{"formula": "hexagonal HfNiP", "sg": "P-6m2", "xc": "r2SCAN", "remark": "without LO-TO splitting", "highest zone-center phonon frequency [cm⁻¹]": 451}
{"formula": "V3B4", "sg": "Immm", "case": "+2% uniaxial strain along [100]", "xc": "r2SCAN", "longest distance from V to its first shell of neighbours [Å]": 2.340, "mean transverse strain [%]": -0.326}
{"formula": "Ti2GaN", "sg": "R3m", "xc": "rSCAN", "volume [Å³ per atom]": 12.9}
{"formula": "CsRbH4N2", "sg": "Pm", "xc": "PBEsol", "density [g/cm³]": 3.241, "mean distance to the nearest neighbour [Å]": 1.517, "lattice constant a [Å]": 4.960, "lattice constant b [Å]": 4.053, "lattice constant c [Å]": 6.488, "β of the conventional cell [°]": 100.3}
{"formula": "rhombohedral La2Rh", "sg": "R-3m", "xc": "PET-MAD-S 1.6 (machine-learned potential)", "formation energy [eV per atom]": -0.66}
{"formula": "tetragonal In2Al2PAs3", "sg": "P-4m2", "xc": "PBEsol+D4", "remark": "without LO-TO splitting", "highest zone-center phonon frequency [cm⁻¹]": 372}
{"formula": "BaSrSn2N4", "sg": "I-4", "xc": "PBEsol", "mean electron effective mass [electron masses]": 0.24}
{"formula": "rhombohedral Ti2Se3", "sg": "R-3c", "xc": "r2SCAN", "lowest optical phonon at the zone centre (negative if imaginary) [cm⁻¹]": 86.06}
{"formula": "HfSe2I2", "sg": "C2/m", "xc": "rVV10", "mean electron effective mass [electron masses]": 0.62}
{"formula": "CaIn2PbIBr5", "sg": "P1", "xc": "PBEsol", "formation energy [eV per atom]": -1.18}
{"formula": "rhombohedral niobium monoxide (NbO)", "sg": "R-3m", "xc": "r2SCAN", "volume [Å³ per atom]": 10.9, "experiment": "NbO (Pm-3m): volume 12.44 Å³/atom (diffraction)"}
{"formula": "orthorhombic InAl4P3As2", "sg": "Imm2", "case": "ε_biax = -1.2% in the (001) plane", "xc": "r2SCAN", "energy relative to the unstrained cell [meV/atom]": 2.506, "mean in-plane stress, positive in tension [GPa]": -1.512}
{"formula": "rhombohedral cesium hexafluoroiodate(V) (CsIF6)", "sg": "R-3", "case": "ε_biax = +1% in the (10-10) plane", "xc": "HISS", "computed band gap [eV]": 5.80}
{"formula": "rhombohedral Ca2NiPt3", "sg": "R-3m", "xc": "HISS", "computed band gap [eV]": 0.00}
{"formula": "Nb6InSn", "sg": "Pm-3", "case": "+1% uniaxial strain along [001]", "xc": "r2SCAN", "density [g/cm³]": 8.773, "mean distance to the nearest neighbour [Å]": 2.701, "shortest distance from Sn to its first shell of neighbours [Å]": 2.956, "longest distance from Sn to its first shell of neighbours [Å]": 2.971, "mean transverse strain [%]": -0.397}
{"formula": "PdCu2Sn2", "sg": "P-6m2", "xc": "HSE12s", "lowest optical phonon at the zone centre (negative if imaginary) [cm⁻¹]": 37.88}